Simulation summary

TaNbO4 (Pmmm) was studied in LAK (remark: doubtful: it includes the strain energy of another functional's geometry), where its formation energy equals -2.80 eV/atom.
tetragonal BaSrCl4 (P4/mmm) was studied in PBEsol, where its density equals 3.409 g/cm³, its mean distance to the nearest neighbour equals 3.042 Å, its lattice constant a equals 5.006 Å, its lattice constant c equals 7.129 Å and its mean distance from the Cl site to its 10 nearest neighbours equals 3.358 Å.
Within MACE-MPA-0 (machine-learned potential), trigonal Nb3TaC3Si (P3m1) is found to have a lowest optical phonon at the zone centre (negative if imaginary) of 51.91 cm⁻¹.
orthorhombic Sc6InN7 (Immm) was studied in PBE, where its hole mass (harmonic mean over directions) equals 0.402 m_e.
Within r2SCAN+D3(BJ), rhombohedral CdZn3S2Se2 (R3m) (+2.4% biaxial strain in (11-20), no Poisson relaxation) is found to have an energy relative to the unstrained cell of 12.30 meV/atom and a mean in-plane stress, positive in tension of 3.520 GPa.
orthorhombic Hf2CSi (Imm2) was studied in r2SCAN, where its calculated band gap equals 0.00 eV.
Within PBE, monoclinic HfWMo2N4 (P2/m) (under 8 GPa pressure) is found to have a density of states within about 0.2 eV of the Fermi level of 0.439 states/eV per atom.
orthorhombic Zr2NbN3 (Cmcm) was studied in PET-OMat-S (machine-learned potential), where its volume equals 11.8 Å³/atom.
Within PBE, orthorhombic MgHg2BeO4 (Pmmm) (under 3 GPa pressure) is found to have a lattice constant a of 3.184 Å, a lattice constant b of 4.643 Å, a lattice constant c of 6.513 Å, a density of 8.597 g/cm³, a mean distance to the nearest neighbour of 2.218 Å and a mean distance from the Be site to its 6 nearest neighbours of 2.186 Å.
Within SCAN, monoclinic ZrWN (Cm) is found to have a density of states within about 0.2 eV of the Fermi level of 0.325 states/eV per atom.
Within WC, orthorhombic BaCoSO (Cmcm) (+0.75% [010] uniaxial strain) is found to have a density of states within about 0.2 eV of the Fermi level of 0.624 states/eV per atom, a spin polarisation near the Fermi level of -55.08 % and a largest spin moment on one atom of 2.279 μB. Experiment gives unstrained BaCoSO (orthorhombic, BaZnSO type, Cmcm) an ordered moment of 2.75 μB (for Co, neutron powder diffraction).
hexagonal HfSiC2 (P63mc) (biaxially strained by +1% in the (10-10) plane) was studied in SevenNet-0 (machine-learned potential), where its volume equals 12.9 Å³/atom.
Within PET-MAD-S 1.6 (machine-learned potential), trigonal Sn2GeSe3 (P-3m1) (shear strain of +1.5% between the [11-20] and [0001] directions) is found to have an energy relative to the unstrained cell of 0.833 meV/atom and a shear stress of 0.672 GPa.
InBSb2 (R3m) was studied in PET-OMAD-S (machine-learned potential), where its volume equals 25.1 Å³/atom.
Within LDA, trigonal CrMoN2 (P3m1) (uniaxial [1-100] strain of -3%, laterally clamped) is found to have a density of states within about 0.4 eV of the Fermi level of 0.536 states/eV per atom.
Within PBE, cubic CoN (F-43m) (-3.6% [111] uniaxial strain) is found to have a lowest optical phonon at the zone centre (negative if imaginary) of 604.0 cm⁻¹.
Within PBE, Ni7Au (P4/mmm) (-4.5% biaxial strain in the (001) plane, other dimensions held) is found to have a density of states within about 0.2 eV of the Fermi level of 1.640 states/eV per atom, a spin polarisation near the Fermi level of -77.49 %, a largest spin moment on one atom of 0.622 μB, an energy relative to the unstrained cell of 68.17 meV/atom and a mean in-plane stress, positive in tension of -23.09 GPa.
Within PBEsol, tetragonal CaF2 (P42/mnm) is found to have a formation energy of -3.90 eV/atom. Experiment gives CaF2 (Fm-3m) a formation enthalpy of -1219.6 kJ/mol.
alpha-quartz SiO2 (P3221) (-2% biaxial strain in the (0001) plane) was studied in PET-MAD-S 1.6 (machine-learned potential), where its energy relative to the unstrained cell equals 2.909 meV/atom and its mean in-plane stress, positive in tension equals -1.891 GPa.
hexagonal Na2Se (P63/mmc) (under 0.5 GPa pressure) was studied in PBE0+D4, where its calculated band gap equals 2.63 eV.
Within rSCAN, cubic PbTe (Pm-3m) (remark: doubtful: it includes the strain energy of another functional's geometry) is found to have a formation energy of -0.20 eV/atom. In the lab, PbTe (Fm-3m) shows a formation enthalpy of -70.7 kJ/mol, or -0.366 eV/atom (298 K).
Within PBE, HfTa (P4/mmm) is found to have a density of 14.66 g/cm³, a mean distance to the nearest neighbour of 2.960 Å, a lattice constant a of 2.960 Å, a lattice constant c of 4.648 Å and a mean distance from the Hf site to its 12 nearest neighbours of 3.071 Å.
Within LDA, trigonal ZnCdHg2S2Te2 (P3m1) (biaxially strained by -2% in the (0001) plane) is found to have a lattice constant a of 4.164 Å, a lattice constant c of 28.36 Å, a density of 7.005 g/cm³, a mean distance to the nearest neighbour of 2.489 Å, a shortest distance from S to its first shell of neighbours of 2.288 Å and a longest distance from S to its first shell of neighbours of 2.557 Å.
Within PBEsol, PbCd6HgSe8 (Pm) (+1.5% biaxial strain in the (001) plane, other dimensions held) is found to have a calculated smallest direct gap of 0.701 eV.
trigonal ZrSiC2 (P3m1) was studied in RPBE (remark: doubtful: it includes the strain energy of another functional's geometry), where its formation energy equals -0.03 eV/atom.
A freestanding sheet of TiSnS4 (ε_biax = +4.8% in plane) was studied in PBEsol, where its ionization energy equals 6.55 eV.
rhombohedral CdPbPSb (R3m) was studied in PET-OMAD-S (machine-learned potential), where its formation energy equals 0.23 eV/atom.
monoclinic Rh2NiCu (Cm) was studied in LDA, where its density equals 11.32 g/cm³, its mean distance to the nearest neighbour equals 2.524 Å, its lattice constant a equals 9.395 Å, its lattice constant b equals 2.626 Å, its lattice constant c equals 4.379 Å and its β of the conventional cell equals 117.1 °.
Within PBEsol, Sn3Zr3P5N3 (P-6) is found to have a formation energy of -0.27 eV/atom.
Within revPBE, a freestanding sheet of InGaTe2 (remark: doubtful) is found to have an electron affinity of 3.97 eV.
Within PBEsol, PtCoAl (P3m1) is found to have a density of states within about 0.2 eV of the Fermi level of 0.943 states/eV per atom, a mean Fermi velocity of 2.824 10⁵ m/s, a spin polarisation near the Fermi level of -36.28 % and a largest spin moment on one atom of 0.885 μB.
Within PBE, tetragonal SnGeSi2N4 (I-4) is found to have a calculated band gap of 0.00 eV.